DFT results

With r2SCAN+D3(BJ), we obtain for rhombohedral MgIn$_2$Se$_4$ in R-3m a ΔH$_f$ of -0.92 eV per atom.

With PBEsol+DMFT, we obtain for triclinic Mn$_2$Pt$_3$Pd$_3$ in P1 a largest screened d-shell local moment in the paramagnetic phase of 3.838 μ_B and a maximum instantaneous local moment of a d shell of 3.951 μ_B.

Calculations on SrCu6F8 in R-3 (+2.25% biaxial strain in the (0001) plane, other dimensions held) with PBEsol yield an energy relative to the unstrained structure of 4.525 meV per atom and an average in-plane stress (tensile positive) of 3.174 GPa.

With MACE-MPA-0 (machine-learned potential), we obtain for hexagonal CaAl$_2$Bi$_2$ in P6$_3$/mmc an average volume per atom of 30.8 Å3/atom.

With DD-RSH-CAM, we obtain for monoclinic C$_4$H$_8$N$_2$O$_4$ in C2/m (+1.2% shear, axes [100] and [010]) a theoretical minimum direct band gap of 7.262 eV.

With SevenNet-0 (machine-learned potential), we obtain for rhombohedral Ir$_3$RuTe$_8$ in R-3 a VRH shear modulus G of 35.71 GPa, a Young's modulus E in the Hill approximation of 97.59 GPa, an elastic constant C$_{11}$ of 170.5 GPa, an elastic constant C$_{12}$ of 98.92 GPa, an elastic constant C$_{13}$ of 97.27 GPa and an elastic constant C$_{33}$ of 168.1 GPa.

Calculations on tetragonal Ta$_2$NbWCo$_8$ in P-4m2 with AM05 yield a reflectivity R(λ = 589 nm) of 61.19 %, a n(589 nm) of 2.820, an optical constant k at λ = 589 nm of 3.804, a n(193 nm) of 1.216 and an optical constant k at λ = 193 nm of 2.557.

With LAK, we obtain for rhombohedral Al$_7$As$_4$Sb$_3$ in R3 (+1.6% uniaxial strain parallel to [0001]) a reciprocal of the direction-averaged inverse hole effective mass of 0.267 m0.

Calculations on tetragonal RaCrS$_2$ in P4/nmm (↑↓↑↓ spin stacking of (110) planes) with HSE03 yield a maximum spin magnetic moment on a single atom of 3.463 μ_B.

With r2SCAN, we obtain for L10 AuCu in P4/mmm (+0.8% uniaxial strain parallel to [110]) a lattice parameter along the a axis of 2.848 angstrom, a c-axis lattice parameter of 3.584 angstrom, a calculated density of 14.88 g/cm3, a mean distance to the closest neighbouring atom of 2.690 angstrom, a shortest Cu–neighbor distance in the first coordination shell of 2.690 angstrom and a distance from Cu to its farthest first-shell neighbor of 2.848 angstrom. In experiments on unstrained AuCu (tetra-auricupride, P4/mmm), the density is 15.03 g/cm³. In experiments on unstrained AuCu (P4/mmm), a = 2.8, c = 3.67 Å (X-ray diffraction).

Calculations on tetragonal TlRbLi$_2$Te$_2$ in P4mm with PBEsol yield a theoretical band gap of 1.50 eV.

Calculations on monoclinic Hf$_4$Mn$_2$Fe$_3$Co$_3$ in C2/m with PBEsol yield a lowest zone-center optical phonon frequency (negative if imaginary) of 66.27 cm⁻¹.

With HSE06, we obtain for tetragonal RuIn$_3$ in P4$_2$/mnm (under biaxial strain of +1.5% in the (110) plane) a lattice parameter along the a axis of 7.028 angstrom, a c-axis lattice parameter of 7.375 angstrom, a calculated density of 8.127 g/cm3, a mean distance to the closest neighbouring atom of 2.679 angstrom, a shortest In–neighbor distance in the first coordination shell of 2.631 angstrom and a distance from In to its farthest first-shell neighbor of 2.797 angstrom. As measured, unstrained RuIn3 (P42/mnm) has a = 7.003, c = 7.247 Å (diffraction).

Calculations on Hf2SnS4Se2 in P3m1 (+0.75% biaxial strain in the (0001) plane) with HSE06+D3(BJ) yield a theoretical minimum direct band gap of 2.147 eV and a median optical excitation energy of 5.703 eV.

Calculations on monoclinic K$_4$AuCuAsP in Cm (at p = 2 GPa) with HSE06 yield a distance from K to its farthest first-shell neighbor of 4.050 angstrom and a volume strain ε$_V$ of -7.056 %.

With r2SCAN+D3(BJ), we obtain for rhombohedral RbCuF$_6$ in R-3 (remark: doubtful: it includes the strain energy of another functional's geometry) a ΔH$_f$ of -1.56 eV per atom.

With PBEsol, we obtain for orthorhombic V$_2$Ni$_3$ in Cmcm a ΔH$_f$ of -0.19 eV per atom.

Calculations on rhombohedral Sb$_2$Se$_2$Te in R-3m (at p = 1 GPa) with rVV10 yield an average volume per atom of 29.3 Å3/atom. Experiment gives Sb2Se2Te (R3m) at ambient pressure a volume of 28.79 Å³/atom (diffraction).

Calculations on rhombohedral Fe$_2$BiNbO$_6$ in R3 with optB88-vdW yield a net spin moment of 0.80 μ_B/atom.

Calculations on Co7Pt in Fm-3m (+2% biaxial strain in the (001) plane) with PET-OMat-S (machine-learned potential) yield an average volume per atom of 11.8 Å3/atom.

Calculations on Zn3Bi2S2Cl8 in C2/m with PBEsol+D3(BJ) yield an electron effective mass m* of 0.70 m0.

With HSE06, we obtain for tetragonal NiAg$_6$ in I4/mmm an average DOS within approximately ±0.2 eV of the Fermi level of 0.263 states/eV per atom.

With LDA, we obtain for MnGe in Pm-3m a theoretical band gap of 0.00 eV. In the lab, MnGe (P213) shows a band gap of 0 eV (a metal, no gap).

Calculations on monoclinic HfSn$_2$PtTe$_8$ in P2/m with HSE06+D3(BJ) yield a theoretical band gap of 0.00 eV.

Calculations on cubic K$_9$NTe$_3$ in Pm-3m with r2SCAN yield a VRH Poisson's ratio of 0.282, a v$_L$ (polycrystal) of 3.285 km s⁻¹, an isotropic aggregate V$_S$ of 1.810 km s⁻¹ and a Θ$_D$ (elastic) of 180.5 K.

With PBEsol, we obtain for orthorhombic Pt$_6$Ag$_2$Zn in Fmmm an average DOS within approximately ±0.2 eV of the Fermi level of 0.937 states/eV per atom.

With PBEsol, we obtain for VCo3Se6 in R-3 an average volume per atom of 16.8 Å3/atom.

Calculations on delafossite AgAlO$_2$ in R-3m (-2.4% uniaxial strain parallel to [1-100]) with r2SCAN yield a theoretical minimum direct band gap of 3.286 eV.

Calculations on tetragonal LaY$_2$O$_4$I in P4/mmm with BEEF-vdW yield a VRH shear modulus G of 17.35 GPa, a Young's modulus E in the Hill approximation of 47.31 GPa, an elastic constant C$_{11}$ of 159.4 GPa, an elastic constant C$_{12}$ of 55.14 GPa and an elastic constant C$_{13}$ of 18.84 GPa.

With PET-OMAD-S (machine-learned potential), we obtain for monoclinic Y$_3$Ga$_2$SiGe in Cm a ΔH$_f$ of -0.79 eV per atom.

With r2SCAN+D3(BJ), we obtain for C6H14O5 in C2 (remark: without LO-TO splitting) a highest-frequency Γ mode without LO–TO splitting of 3407 cm⁻¹.

With PET-OMAD-S+D3(BJ) (machine-learned potential), we obtain for hexagonal WSe$_2$ in P-6m2 an average volume per atom of 20.5 Å3/atom. In the lab, WSe2 (P63/mmc) shows a volume of 20.26 Å³/atom (diffraction).